Calculated properties

When Al2N3P2Sb3 in Cm, no. 8 is calculated with PET-OMat-S (machine-learned potential), the bulk modulus is 44 GPa.

We ran DFT-PBEsol on WTaCo8Al2 in P3m1 and found that its formation enthalpy is -0.19 eV/atom.

When CuPdSc2 in P4/mmm, no. 123 is calculated with WC, the mean density of states in a window of roughly ±0.2 eV centred on EF is 0.706 states/eV per atom and the Fermi velocity averaged over the Fermi surface is 4.900 10⁵ m/s.

When Cs2IrF5 in P4/mmm is calculated with DFT-PBEsol, the modulus of rigidity (Hill average) is 11.51 GPa, the Young's modulus E in the Hill approximation is 29.77 GPa, the elastic constant C11 is 30.33 GPa, the elastic constant C12 is 11.78 GPa, the elastic constant C13 is 14.72 GPa and the elastic constant C33 is 103.9 GPa.

We ran DFT (LDA) on CuPdAu7 in P-31m and found that its mean density of states in a window of roughly ±0.4 eV centred on EF is 0.359 states/eV per atom.

We ran DFT-PBEsol on BaO5SnZr in C2/c, no. 15 and found that its formation enthalpy is -2.69 eV/atom.

We ran LDA (VWN) on HgSeSn2Te2 in Imm2, no. 44 and found that its mean density of states in a window of roughly ±0.2 eV centred on EF is 0.449 states/eV per atom.

We ran HSE06+D3(BJ) on C8H14O4 in P1 (+1% biaxial strain in the (010) plane) and found that its calculated electronic band gap is 6.79 eV.

When chalcopyrite CuGaTe2 ([110] axis strained uniaxially by +0.5%) is calculated with GLLB-SC, the calculated direct gap Eg,dir is 0.929 eV. In the lab, unstrained CuGaTe2 (chalcopyrite, I-42d) shows a band gap of 1.23 eV.

We ran MACE-MPA-0 (machine-learned potential) on O6SnTa2 in C2/m, no. 12 ((001) biaxial strain, ε = -1.6%) and found that its average volume per atom is 14.7 Å³/atom. When unstrained O6SnTa2 (Cc) is measured, the volume is 12.85 Å³/atom (diffraction).

We ran DFT-PBEsol on UBi2O6 in P-3m1 (+1% biaxial strain in the (0001) plane) and found that its average volume per atom is 13.8 Å³/atom.

We ran DFT-PBEsol on SrCdYTaO6 in F-43m (on the lattice of SrMgYTaO6) and found that its calculated direct gap Eg,dir is 1.904 eV.

We ran PBEsol+DMFT on CN2V3W in Imm2, no. 44 and found that its largest lasting magnetic moment of any d shell in the paramagnetic regime is 0.267 μ_B, its maximum instantaneous local moment of a d shell is 1.789 μ_B and its quasiparticle mass renormalisation is 1.309.

We ran DFT (LDA) on NbPd2 in Immm and found that its mean density of states in a window of roughly ±0.2 eV centred on EF is 0.627 states/eV per atom and its Fermi velocity averaged over the Fermi surface is 5.408 10⁵ m/s.

We ran SevenNet-l3i5 (machine-learned potential) on Cd3STe2 in Imm2 (-3% biaxial strain in the (001) plane, other dimensions held) and found that its ΔE vs. the undeformed cell is 16.18 meV atom⁻¹ and its average in-plane normal stress (+ tensile, − compressive) is -2.832 GPa.

When FeO6ScTi2 in R3, no. 146 is calculated with DFT-HSE06 (remark: doubtful: it includes the strain energy of another functional's geometry), the formation enthalpy is -2.99 eV/atom.

When Ni3Pt5 in Cmmm, no. 65 (magnetic moments reversed on every other (100) plane) is calculated with DFT-r2SCAN, the calculated electronic band gap is 0.00 eV.

We ran r²SCAN+D3(BJ) on ReS6V2 in Cm, no. 8 ([010] axis strained uniaxially by -1.5%) and found that its average volume per atom is 16.7 Å³/atom.

We ran PET-MAD-S 1.6 (machine-learned potential) on Sr3Ag4Si2 in C2/m and found that its modulus of rigidity (Hill average) is 23.77 GPa, its Young's modulus E in the Hill approximation is 61.45 GPa, its νH is 0.293, its isotropic aggregate VP is 3.883 km s⁻¹, its vt (polycrystal) is 2.103 km s⁻¹ and its ΘD (elastic) is 236.6 K.

We ran DFT-PBEsol on Pb3SnMgTe5 in R3m (-2% uniaxial strain along [11-20]) (remark: doubtful: the gap is so narrow that the bands may be inverted) and found that its effective mass of electrons is 0.18 mₑ.

We ran MACE-MPA-0 (machine-learned potential) on BeMnTe2 in I-42d, no. 122 (remark: not the ground state; without LO-TO splitting) and found that its highest-frequency Γ mode without LO–TO splitting is 450 cm⁻¹.

We ran DFT-HSE06 on ZnSe in R3m (+1% biaxial strain in the (0001) plane) and found that its average volume per atom is 23.5 Å³/atom. In the lab, unstrained ZnSe (F-43m) shows a volume of 22.55 Å³/atom (diffraction).

We ran DFT-PBEsol on AgAu8In3 in R3m, no. 160 and found that its calculated electronic band gap is 0.00 eV.

When C10H5FN2 in P-1, no. 2 (external pressure of 1.5 GPa) is calculated with rVV10 (remark: without LO-TO splitting), the highest-frequency Γ mode without LO–TO splitting is 3155 cm⁻¹.